Computed values

Task: estimate the PBEsol result for ScPb2TaS6 (Fm-3m) (remark: doubtful: it includes the strain energy of another functional's geometry).
Answer: formation enthalpy -0.82 eV/atom

Q: What does HSE06@PBE give for InGaSe2 (R3m) (remark: doubtful: the step to a band edge, which was taken from another method's bands, may not hold here)?
A: The theoretical minimum direct energy gap is 0.743 eV.

Task: estimate the PBEsol result for Na5Cl4Br (R-3m).
Answer: a-axis length 4.005 Å, c 49.06 Å, density 2.461 g/cm^3 and mean distance to the closest neighbouring atom 2.822 Å

Task: estimate the PET-OMat-S (machine-learned potential) result for Mn (Im-3m).
Answer: V/N 11.3 Å^3/atom
In experiments on Mn (I-43m), the volume is 12.21 Å³/atom (298 K, diffraction).

Task: estimate the HSE06 result for BiMnSe3 (C2/m).
Answer: maximum site-projected spin moment 3.702 Bohr magnetons

Task: estimate the MACE-MPA-0+D3(BJ) (machine-learned potential) result for Sn5S8Se2 (P-3m1) (P-3m1 order with 20% unlike pairs).
Answer: GH 22.94 GPa, isotropic Young's modulus in the Voigt–Reuss–Hill (VRH) scheme 57.18 GPa, relative energy vs. P3m1 ordering 0.664 meV/atom and polycrystalline Poisson's ratio ν (Hill average) 0.246

Task: estimate the r2SCAN result for rutile-type zirconia.
Answer: density 5.302 g/cm^3, mean distance to the closest neighbouring atom 2.105 Å, a-axis length 4.868 Å, c 3.257 Å and closest interatomic contact involving zirconium 2.105 Å
In experiments on ZrO2 (phase not stated), the density is 6.1 g/cm³ (ceramic, hot isostatically pressed).

Q: What does PBEsol give for SiGe (I-4m2)?
A: The formation enthalpy is 0.23 eV/atom.

Q: What does r2SCAN give for Zr2NbHfSi4 (Pm)?
A: The density is 6.982 g/cm^3, the mean distance to the closest neighbouring atom is 2.563 Å, the a-axis length is 5.229 Å, the unit cell dimension b is 3.760 Å, the c is 6.848 Å and the lattice angle β of the conventional cell is 90.79 °.

Task: estimate the PBE+D3 result for Sb2AsPO10 (C2) (+0.75% uniaxial strain along [001]).
Answer: theoretical minimum direct energy gap 1.938 eV

Q: What does GFN1-xTB (tight binding) give for wurtzite copper(I) iodide (P63mc)?
A: The V/N is 29.7 Å^3/atom.
In experiments on it, the volume is 28.51 Å³/atom (diffraction).

Q: What does PBEsol give for a sheet of CaSn3O4?
A: The formation enthalpy is -1.61 eV/atom.

Q: What does PBE give for InTe2 (P-3m1) (+1% biaxial strain in the (001) plane)?
A: The density of states within about 0.2 eV of the Fermi energy is 0.578 states/eV per atom, the E_strained − E_unstrained is 0.963 meV/atom and the average in-plane normal stress (+ tensile, − compressive) is 0.578 GPa.

Q: What does PBEsol give for rock-salt barium selenide (Fm-3m)?
A: The mh* (harmonic average over directions) is 0.461 m_0 and the melting point is 2103 K.
As measured, it has a melting point of 2053 K (phase diagram).

Task: estimate the HSE06 result for MnS2 (Fd-3m) (spins ferromagnetic).
Answer: magnetic moment per atom 1.00 μB per atom

Task: estimate the PBEsol result for a 2D slab of GaSBr.
Answer: me* 0.64 m_0